DFT results

[DFT (PBEsol)] CuSbF₄ [#65], under 12 GPa: computed bandgap energy = 0.0 eV
[PBE+D3(BJ)] matlockite-type BaFI [#129], uniaxially strained by -0.75% along [110]: E_strained − E_unstrained = 0.258 meV per atom, uniaxial tensile stress (negative in compression) = -0.374 GPa
[r2SCAN meta-GGA] Zn₂SSe [#156], biaxial ε∥ = -3.6%, (0001) plane: CBM effective mass = 0.17 m0
[DFT (PBE)] Y2ZnO4 [R3m], -1.5% biaxial strain in the (11-20) plane: volume per atom = 15 Å³/atom
[DFT (PBEsol)] SiO₂ (silica) [#180], biaxial ε∥ = +3%, (0001) plane: CBM effective mass = 0.52 m0; vs lab value: SiO2 (amorphous): electron mass = 0.5 m_e (film, tunnelling effective mass, thermally grown thin oxide, Fowler-Nordheim tunnelling)
[LDA+SOC] W₄SeTe₇ [#6], biaxial ε∥ = +3%, (001) plane: DOS near EF (about ±0.4 eV) = 0.337 states/eV per atom
[HSE06@PBE] W₂Mo₂Se₅Te₃ [#156], uniaxially strained by -3% along [112̄0] (remark: doubtful: the k-points may have missed a band edge, or a crossing of bands): computed direct band gap = 1.352 eV
[DFT (PBEsol)] tetragonal zirconium oxysulfide [#129], biaxial ε∥ = -2.4%, (110) plane: CBM effective mass = 0.39 m0
[r2SCAN+D3(BJ)-ATM] B₃AsSb₂ [#156]: formation energy from the elements = 0.2 eV atom⁻¹
[r2SCAN meta-GGA] CdHgTe₂ [#26], uniaxially strained by +2.4% along [100]: d_max from Cd to its first coordination shell = 2.853 Å, mean lateral strain ε_lat = -0.830 %
[DFT (PBE)] Mo₃ReS₄Se₄ [#6], biaxial ε∥ = +2.4%, (001) plane: DOS near EF (about ±0.4 eV) = 0.288 states/eV per atom
[revTPSS] Al₇As₄Sb₃ [#160], biaxial ε∥ = +1%, (0001) plane: harmonic mean of the directional hole effective masses = 0.270 m0
[r2SCAN meta-GGA] h-BN-type magnesium oxide, under 4 GPa: computed bandgap energy = 4.2 eV; vs lab value: MgO (Fm-3m) at ambient pressure: band gap = 7.8 eV
[optB88-vdW] MoWS₄ [#187], biaxial ε∥ = -2%, (0001) plane (remark: without LO-TO splitting): highest optical phonon frequency at Γ = 460 cm-1
[r2SCAN meta-GGA] SnSi₃Ge₄ [#115], uniaxially strained by +0.8% along [001]: harmonic mean of the directional hole effective masses = 0.122 m0, E_strained − E_unstrained = 0.487 meV per atom, uniaxial tensile stress (negative in compression) = 0.852 GPa
[DFT (PBEsol)] HfSn₂S₄Se₂, nanosheet, isotropic in-plane strain of +1.2%: computed bandgap energy = 0.6 eV
[DFT (PBEsol)] Pb₄SSe₃ [#123], uniaxially strained by -1.5% along [001]: E_strained − E_unstrained = 2.995 meV per atom, uniaxial tensile stress (negative in compression) = -2.330 GPa
[DFT-LDA] SbSBr (antimony sulfobromide) [#62]: harmonic mean of the directional hole effective masses = 0.536 m0
[r2SCAN meta-GGA] LaIn2Sn [P4/mmm]: volume per atom = 27 Å³/atom
[DFT (PBEsol)] ZnIn2SiO6 [P-6m2]: volume per atom = 12 Å³/atom
[DFT (PBEsol)] Hf₅S₈Se₂ [#164]: CBM effective mass = 0.50 m0
[PBE+D3(BJ)] SrBiS₂F [#129]: volume per atom = 23 Å³/atom; vs lab value: volume = 22.98 Å³/atom (300 K, diffraction)
[MACE-MPA-0 (machine-learned potential)] ScNbSn₄ [#97]: volume per atom = 24 Å³/atom
[DFT (PBE)] orthorhombic zinc silicon nitride [#33], biaxial ε∥ = +2%, (010) plane: volume per atom = 11 Å³/atom